Simulation summary

| Crystal | Space group | Case | Functional | Volume per atom [Å³/atom] | experiment |
|---|---|---|---|---|---|
| AsCaMn2P | P3m1, no. 156 | - | MACE-MPA-0 (machine-learned potential) | 18.0 | - |
| Ca2TiTaO6 | P4/mmm | - | PBE+U | 12.6 | - |
| Cd5STe4 | R3m, no. 160 | uniaxial [11-20] strain of -1.6% | PET-OMat-S (machine-learned potential) | 34.0 | - |
| CdS2Sn | P4/mmm, no. 123 | - | MACE-MPA-0 (machine-learned potential) | 22.9 | - |
| NiAs-type MoN | P63/mmc | +1% biaxial strain in the (0001) plane | DFT-PBE | 10.2 | unstrained MoN (P63mc): volume 10.01 Å³/atom (diffraction) |
| CuAu-type BiNa | - | - | DFT-r2SCAN | 28.3 | - |
| chalcopyrite ZnSiAs2 | I-42d | - | DFT-PBE | 22.3 | - |
| Ca2LaPSi | P4mm, no. 99 | - | DFT-r2SCAN | 33.1 | - |
| CoGa3Pr | C2/m, no. 12 | - | DFT-PBE | 18.7 | - |
| 3R-indium monoselenide | - | 4.5 GPa | r²SCAN+D3(BJ) | 26.4 | - |
| C4GeSi3Sn2 | Cm, no. 8 | - | SevenNet-l3i5 (machine-learned potential) | 14.6 | - |
| Hf4O10Zr | C2/m, no. 12 | 10 GPa | WC | 10.3 | - |
| O5SbTa | I4mm, no. 107 | 2.5 GPa | DFT-PBE | 18.7 | - |
| Fe3LiO6Sr2 | Fmmm, no. 69 | - | PBE+U | 13.9 | - |
| Cu2PbTe4Zr | Pm, no. 6 | - | DFT-PBEsol | 26.4 | - |
| GePb6Sn | P-42m, no. 111 | - | DFT-PBEsol | 39.0 | - |